DFT results

Crystal & Symmetry & Case & Theory & Remark & Result & experimental value \\
\hline
rhombohedral Si$_{2}$GeSn & R3m & +2.4% biaxial strain parallel to (0001) & PBEsol & - & density of states within about 0.2 eV of the Fermi level 0.051 states/eV per atom; energy relative to the unstrained cell 11.68 meV/atom; mean in-plane stress, positive in tension 3.286 GPa & - \\
trigonal Ti$_{6}$O & P$\bar{3}$1m & +2.4% uniaxial strain parallel to [0001] & HSE06 & - & lowest optical phonon at the zone centre (negative if imaginary) 168.8 cm⁻¹ & - \\
delafossite AgInO2 & R-3m & -1% uniaxial strain along [11-20] & SOGGA & - & volume 14.5 Å³ per atom & unstrained AgInO2 (R-3m): volume 14.63 Å³/atom (diffraction) \\
MgHgS2 & R3m & - & HSE12 & - & theoretical smallest direct gap 2.018 eV & - \\
orthorhombic CeCoGe$_{3}$ & Fmm2 & - & PBEsol & - & density of states within about 0.4 eV of the Fermi level 2.024 states/eV per atom & - \\
tetragonal Cd$_{2}$SiS$_{4}$ & I$\bar{4}$2m & uniaxial [100] strain of +3%, laterally clamped & HSE06 & - & theoretical smallest direct gap 3.462 eV & - \\
hexagonal CaCdOSe & P6$_{3}$mc & - & r²SCAN & - & volume 21.0 Å³ per atom & - \\
trigonal La$_{3}$As$_{2}$P & P$\bar{3}$m1 & - & PBEsol & - & bulk modulus 73 GPa & - \\
rock-salt ZrN & Fm-3m & -0.8% biaxial strain in the (111) plane & r²SCAN & - & lowest optical phonon at the zone centre (negative if imaginary) 492.5 cm⁻¹ & - \\
tetragonal AuInGeO$_{4}$ & I$\bar{4}$ & cell parameters taken from AgInGeO$_{4}$ & PBEsol+U & - & density of states within about 0.2 eV of the Fermi level 0.431 states/eV per atom & - \\
InB4N5 & Imm2 & at 1.5 GPa & SCAN+rVV10 & - & volume 7.3 Å³ per atom & - \\
LaCoIrGe2 & I-4m2 & - & r2SCAN-L & - & volume 18.1 Å³ per atom & - \\
rock salt aluminum nitride & - & +1.2% biaxial strain parallel to (001) & WC & - & energy relative to the unstrained cell 3.325 meV/atom; mean in-plane stress, positive in tension 5.484 GPa & - \\
K2NiF4-type Ba$_{2}$ZrO$_{4}$ & - & -4.5% biaxial strain parallel to (001) & rigid-ion Morse (force field) & - & energy relative to the unstrained cell 77.54 meV/atom; mean in-plane stress, positive in tension -18.30 GPa & - \\
Li3RhO4 & Cmmm & +2% biaxial strain in the (010) plane & TASK & - & largest spin moment on one atom 1.088 μB & - \\
tetragonal MgAg$_{2}$SnS$_{4}$ & P$\bar{4}$2m & - & PET-OMat-S (machine-learned potential) & - & elastic constant C44 22.04 GPa; Poisson's ratio (Hill average) 0.357; longitudinal speed of sound in a polycrystal 4.197 km/s; transverse speed of sound in a polycrystal 1.979 km/s; elastic Debye temperature 228.7 K & - \\
Sc2InGaO6 & P-3m1 & at 6 GPa & PBEsol & - & volume 11.7 Å³ per atom & - \\
tetragonal RuCo$_{2}$Si$_{3}$ & P4/mmm & - & PBEsol & - & bulk modulus 252 GPa & - \\
tetragonal Ba$_{2}$Au$_{2}$CoO$_{2}$Se$_{2}$ & I4/mmm & - & r²SCAN & doubtful & volume 19.7 Å³ per atom & - \\
Ti2WNi & Fm-3m & - & HSE06 & - & density of states within about 0.2 eV of the Fermi level 0.307 states/eV per atom; mean Fermi velocity 3.914 10⁵ m/s; shear modulus (Hill average) 88.77 GPa; Young's modulus (Hill average) 230.1 GPa; elastic constant C11 326.0 GPa; elastic constant C12 118.8 GPa & - \\
GaNbO4 & P2/c & - & PBEsol & - & shear modulus (Hill average) 78.51 GPa; Young's modulus (Hill average) 208.8 GPa; Poisson's ratio (Hill average) 0.330; longitudinal speed of sound in a polycrystal 7.225 km/s; transverse speed of sound in a polycrystal 3.641 km/s & - \\
tetragonal MgAg$_{2}$SnTe$_{4}$ & I$\bar{4}$ & - & MACE-MPA-0 (machine-learned potential) & - & lowest optical phonon at the zone centre (negative if imaginary) 31.33 cm⁻¹ & - \\
rhombohedral Ge$_{4}$SnSSe$_{4}$ & R3m & - & PET-MAD-S 1.6 (machine-learned potential) & - & volume 24.3 Å³ per atom & - \\
hexagonal CsZnAs & P6$_{3}$/mmc & - & vdW-DF-cx & without LO-TO splitting & highest zone-center phonon 231 cm⁻¹ & - \\
V4SeS7 & R3m & - & rVV10 & - & energy of mixing from VSe2 and VS2 in the R-3m structure -1.718 meV/atom; Poisson's ratio (Hill average) 0.270 & - \\
monoclinic MgCu$_{2}$SiOTe$_{3}$ & Cm & - & HSE06 & - & theoretical smallest direct gap 1.022 eV & - \\
triclinic KAgCaSeS & P$\bar{1}$ & - & SOGGA & - & hole mass (harmonic mean over directions) 1.943 m_e & - \\
Cs2SrMg2S4 & C2/m & - & WC & doubtful & hole mass (harmonic mean over directions) 1.557 m_e & - \\
tetragonal Ti$_{4}$HfC$_{4}$ & I4/m & - & PBEsol & - & bulk modulus 217 GPa & - \\
PtAu2Al & I-4m2 & - & PBEsol & - & density of states within about 0.2 eV of the Fermi level 0.291 states/eV per atom; mean Fermi velocity 8.941 10⁵ m/s & - \\
RbNa2H3 & Immm & - & PET-MAD-S 1.6 (machine-learned potential) & - & formation energy -0.24 eV per atom & - \\
half-Heusler YNiBi & - & under 4 GPa pressure & PBEsol & without LO-TO splitting & highest zone-center phonon 200 cm⁻¹ & - \\